Computed values

We ran PBEsol on Au<sub>4</sub>Sc (space group I4/m) and found that its formation energy is -0.6 eV per atom. Measurements on it find a formation enthalpy of -286.5 kJ/mol (high-temperature direct synthesis calorimetry).
We ran GFN1-xTB (tight binding) on InB<sub>4</sub>NP<sub>4</sub> (space group R3m) and found that its bulk modulus is 138 GPa.